Calculated properties

compound, symmetry, system, method, result, experimental value
Zr6AuBi2, P-62m, -, r2SCAN, E_form -0.46 eV per atom, -
BGa3Ti5, "P63/mcm, #193", -, G0W0@r2SCAN, G0W0 electron lifetime at 2 eV 4.4 fs; electron IMFP at 2 eV (G0W0) 0.6 nm; electron IMFP at 5 eV (G0W0) 0.3 nm; G0W0 hole lifetime at 2 eV 3.7 fs; inelastic scattering length of holes at 2 eV in the G0W0 approximation 0.8 nm, -
AgGa5S8, "P-42m, #111", -, r2SCAN, "r2SCAN phonon thermal conductivity in the a direction at 300 K from Boltzmann transport theory 5.30 W/(m K); lattice contribution to the thermal conductivity along b at 300 K (Boltzmann transport, r2SCAN meta-GGA) 5.30 W/(m K); κL along c at 300 K (r2SCAN-BTE) 1.36 W/(m K); Λ at κ_cum/κL = 0.5 (r2SCAN phonon BTE, 300 K) 30.3 nm; isotopically pure average lattice thermal conductivity at 300 K (r2SCAN, BTE) 4.04 W/(m K); four-phonon contribution to the total scattering rate of heat-carrying phonons at 300 K (BTE, r2SCAN) 14.3 %", -
spinel MgSc2Se4, Fd-3m, -, r2SCAN+rVV10, calculated energy gap 1.50 eV, "optical gap = 2.3 eV (a weak edge, below a stronger one near 2.8 eV, at 295 K, from a Tauc plot of absorption, on a powder)"
BiCuTe2, "P3m1, #156", -, r2SCAN+rVV10, ε(0) 95.9, -
CaNbO3 (011) surface, "Pnma, #62", -, PBEsol, work function φ 2.79 eV, -
CaPbTe2, "P4/mmm, #123", -, r2SCAN, "r2SCAN phonon thermal conductivity in the a direction at 300 K from Boltzmann transport theory 2.22 W/(m K); lattice contribution to the thermal conductivity along b at 300 K (Boltzmann transport, r2SCAN meta-GGA) 2.22 W/(m K); κL along c at 300 K (r2SCAN-BTE) 2.40 W/(m K); Λ at κ_cum/κL = 0.5 (r2SCAN phonon BTE, 300 K) 7.7 nm; isotopically pure average lattice thermal conductivity at 300 K (r2SCAN, BTE) 2.30 W/(m K); four-phonon contribution to the total scattering rate of heat-carrying phonons at 300 K (BTE, r2SCAN) 20.0 %", -
Sr2CdWO6, P21/c, (10-2) surface, r2SCAN, surface energy 1.14 J/m^2, -
orthorhombic magnesium silicon nitride, -, -, "AMSET without the carriers' screening of phonons (r2SCAN's bands fitted to HSE06's, with spin-orbit coupling)", "POP share of the total electron scattering rate at 600 K (pure crystal) 86 %; AMSET peak σS² along the most favourable axis divided by σS² along the least favourable axis at equal n-type doping and 600 K 1.1; n-type PF_max at 600 K (AMSET, best axis) 2.8 μW/(cm K²); AMSET n-type conductivity at 600 K for n = 10¹⁹ cm⁻³ 54 S/cm; electron mobility at n = 10¹⁹ cm⁻³ and 600 K (AMSET) 34 cm2/V·s", -
Ca2GeS4, "Pnma, #62", -, "r2SCAN+rVV10, harmonic", RMS displacement of Ge along one axis at 298 K (r2SCAN+rVV10) 0.0983 Å, -
A15 GaNb3, -, -, r2SCAN, "root mean square Fermi velocity 2.97 10⁵ m/s; plasma frequency along the a axis 4.58 eV; intraband plasma frequency for b-axis polarisation 4.58 eV; ħω_p,c 4.58 eV", -
β-lithium aluminide, -, -, r2SCAN, "root mean square Fermi velocity 4.96 10⁵ m/s; plasma frequency along the a axis 2.64 eV; intraband plasma frequency for b-axis polarisation 2.64 eV; ħω_p,c 2.64 eV", -